First-principles data

trigonal ordered Ga0.75Al0.25N (11-20) surface [No. 156], film 8.0 angstroms in thickness by revPBE+D3(BJ) → valence band maximum below the vacuum level 5.61 eV
HfSeS, sheet by HSE03 → calculated bandgap 1.23 eV
PtSeTe [P3m1], P substituting for Te, 1 in 9 by GGA-PBE → DOS near E_F (about ±0.4 eV) 0.302 states/eV per atom
2H-molybdenum disulphide [No. 194], Li_i^× center, periodic cell with 24 atoms by DFT-LDA → calculated maximum gap around the Fermi energy 0.716 eV, calculated HOMO-LUMO gap 0.000 eV
cubic rubidium [No. 229] by PET-OMat-S (machine-learned potential) → volume 90.2 A^3/atom; vs lab value: volume = 88.14 Å³/atom (77 K, diffraction)
tetragonal NaGaTe2 (101) surface [No. 140], film 7.8 angstroms in thickness by HSE06@PBE → calculated lowest direct bandgap 1.865 eV
rhombohedral NaCrSe2 [No. 166] by GGA-PBEsol → cell parameter a 3.717 angstrom, lattice parameter c 20.21 angstrom, ρ_calc 4.797 g/cm3, average nearest-neighbor distance 2.636 angstrom, shortest interatomic distance 2.530 angstrom; vs lab value: a = 3.729 Å (α-NaFeO2 type, hexagonal axes)
orthorhombic SnGeSi4 (010) surface [No. 44], d_slab = 8.0 Å, hydrogen termination by GGA-PBE → calculated bandgap 0.87 eV
monoclinic ordered NiGe0.25Si0.75 [No. 6], Si_Ge^× center, 32-atom supercell, referenced to the pure elements by PET-OMat-S (machine-learned potential) → formation energy E_f -0.43 eV
cubic cesium hexachlororhenate [No. 225], W_Re center, 1 out of 4 by r²SCAN → total magnetic moment per cell 11 μ_B, largest single-site spin moment (m_max) 2.483 μ_B
RuO2 [P42/mnm] by rev-vdW-DF2 → DOS near E_F (about ±0.2 eV) 0.554 states/eV per atom
SD-Li2PNO2, C_N center, dopant: C, 12.5% by r²SCAN+D4 → total magnetic moment per cell 1 μ_B, largest single-site spin moment (m_max) 0.370 μ_B
orthorhombic ordered GaP0.4As0.6 [No. 44] by GGA-PBE (remark: doubtful: it includes the strain energy of another functional's geometry) → enthalpy of formation -0.37 eV per atom
ferroelectric lithium tantalate, V_Ta^× center, 40-atom supercell, referenced to the pure elements by GGA-PBEsol → formation energy E_f 18.46 eV
trigonal Ca6As3Br2Cl [No. 157] by PET-OMat-S (machine-learned potential) → G_Hill 7.34 GPa, isotropic Young's modulus in the Voigt–Reuss–Hill (VRH) scheme 20.45 GPa, largest normal-mode wavenumber at the simulation cell's Brillouin-zone center 236.6 cm⁻¹, mixing energy relative to Ca2AsCl and Ca2AsBr in the P3m1 structure 1.934 meV per atom, Poisson's ratio ν_H in the Hill approximation 0.392
PtCu4 [Immm] by GGA-PBEsol → DOS near E_F (about ±0.4 eV) 0.382 states/eV per atom